| Compound | Symmetry | System | Theory | Calculated band-gap energy [eV] | experimental value |
|---|---|---|---|---|---|
| Al₈Ir₂Ge | C2/m | (010) face, 7.1 Å thick film | rev-vdW-DF2 | 0.00 | - |
| ScUCo3Ge | P63mc | - | PBEsol | 0.00 | - |
| Ti₂ZrGeO₈ | Cmm2 | (100) face, 9.7 Å thick film | HSE06 | 2.95 | - |
| scheelite-type CaMoO4 | I41/a | (001) surface, 11.3 Å film | HSE06 | 4.79 | bulk CaMoO4 (tetragonal scheelite, I41/a): band gap = 3.79 eV (powder, UV-vis diffuse reflectance) |
| InSbS₂Se | P2₁/m | 2D slab, 1 monolayer | HSE06+D3 | 2.27 | - |
| Sc2Cu2In | P4/mbm | - | r2SCAN+SOC | 0.00 | - |
| SnAs | I4mm | - | HSE06 | 0.00 | - |
| AlGaSTeSe | P1 | - | LDA | 1.82 | - |
| In₃PtY₄ | - | thin (110)-oriented layer, about 10 Å thick, orientation given in the ordered crystal's axes, with lanthanum in place of the outermost yttrium | HISS | 0.00 | - |
| CsCl₂ | C2/m | (010) face, 9.4 Å thick film | HSE06 | 2.84 | - |
| NiCoZr₄ | I422 | (100) face, 12.7 Å thick film | HSE06 | 0.00 | - |
| TaMo2C | - | (11-20) film, about 8 Å thick (on the ordered crystal's own axes) | HSE06 | 0.00 | - |
| AlCuSTe | Cc | - | HSE06 | 2.50 | - |
| Al₅Ni | - | thin (110)-oriented layer, roughly 8 angstroms thick | HSE06 | 0.00 | - |
| NiCoFeMn | P3m1 | - | PBEsol+DMFT | 0.00 | - |
| Nb₂Hf₃C₃N₂ | I4/mmm | (001) face, 11.3 Å thick film | HSE06 | 0.00 | - |
| ZnCo₂Hf₂ | Immm | - | WC | 0.00 | - |
| MnCrVTi | F-43m | (110) face, 8.2 Å thick film | r2SCAN+rVV10 | 0.00 | - |
| In₃Al₂Cu₃Ni₂ | Cm | - | r2SCAN | 0.00 | - |
| NiRhSrSb₂ | P4/nmm | - | HSE06 | 0.00 | - |
| YGe₂ | Fddd | - | HSE06 | 0.00 | YGe2 (phase not stated): band gap = 0 eV (a metal, no gap) |
| CaSrI₄ | P2/m | - | PBEsol+D3 | 3.57 | - |
| Ga₆LaCa₂ | P6/mmm | (10-10) face, 19.1 Å thick film | HSEsol | 0.00 | - |
| Al₅NiRh₂Ru₂ | - | thin (110)-oriented layer, roughly 8 angstroms thick | optB86b-vdW | 0.00 | - |
| ReOF₂ | C2/m | 2D slab, 1 monolayer | HISS | 0.00 | - |
| N₂SI₂ | P2₁/c | - | HSE06+D3(BJ) | 2.68 | - |
| CdAg₂O₄ | I4₁/a | - | HSE06 | 2.22 | - |
| Bi₂Pd₄Sr | - | thin (001)-oriented layer, about 11 Å thick, orientation given in the ordered crystal's axes, with arsenic in place of the outermost bismuth | r2SCAN | 0.00 | - |
| CuIrRu | - | thin (101)-oriented layer, roughly 10 angstroms thick | PBEsol | 0.00 | - |
| Ni₃Ru₄ | C2/m | (001) face, 22.8 Å thick film | r2SCAN+rVV10 | 0.00 | - |
| Pt6Zn8Al | R-3 | (0001) surface, 10.3 Å film | r2SCAN | 0.00 | - |
| SrO₂ | Immm | (010) face, 10.9 Å thick film | GW (G0W0 from r2SCAN) | 4.60 | - |